Q: What does BLYP give for Sn3SiO8 (#47)?
A: The directionally averaged hole effective mass (harmonic mean) is 1.853 mₑ.

Task: estimate the PBEsol result for B2 AlPd (#221).
Answer: V/N 14 A^3/atom

Q: What does r2SCAN+D3(BJ) give for MoSeS (C2/m) (-2% biaxial strain in the (100) plane)?
A: The largest Mo–ligand distance in the first coordination shell is 2.518 Å and the ε_zz (z normal to the (100) plane) is 0.871 %.

Q: What does PBEsol give for rutile nickelous fluoride (#136)?
A: The magnetization M is 0.0 μB per atom.

In experiments on unstrained Sc2Si2O7 (beta (type C), C2/m), the Young's modulus is 229 GPa (ceramic, 300 K, nanoindentation).
Task: estimate the PBEsol result for scandium pyrosilicate (#12) (on the lattice of Er2Si2O7).
Answer: shear modulus (VRH average) 51.74 GPa, Young's modulus (Voigt–Reuss–Hill average) 132.4 GPa, Poisson's ratio (Voigt–Reuss–Hill average) 0.280, aggregate compressional wave velocity V_P 7.458 km/s and transverse wave speed c_T in a polycrystalline solid 4.124 km/s

Task: estimate the PBEsol result for Pb3Zr2TiO9 (Amm2).
Answer: directionally averaged hole effective mass (harmonic mean) 0.541 mₑ

Q: What does PET-MAD-S 1.6 (machine-learned potential) give for NbHfC2 (#123) (+0.8% biaxial strain in the (100) plane) (remark: without LO-TO splitting)?
A: The maximum zone-center phonon frequency (no LO-TO splitting) is 594 cm⁻¹.

Task: estimate the rigid-ion Morse (force field) result for magnesium orthogermanate (#227) (+1% biaxial strain in the (110) plane).
Answer: elastic strain energy 2.057 meV per atom and average in-plane stress (tensile positive) 3.113 GPa

Q: What does vdW-DF-cx give for WTaSe4 (#187)?
A: The electronic density of states near the Fermi level (within about 0.2 eV) is 0.420 states/eV per atom.

Q: What does PBEsol give for Hf2GaLiO6 (#25) (remark: doubtful)?
A: The directionally averaged hole effective mass (harmonic mean) is 3.687 mₑ.

Task: estimate the LDA result for TiBi2MgO6 (#146) (-1.6% biaxial strain in the (0001) plane).
Answer: V/N 12 A^3/atom

Q: What does HSE06 give for a sheet of AsSbSeTe2?
A: The VBM depth below vacuum is 5.3 eV.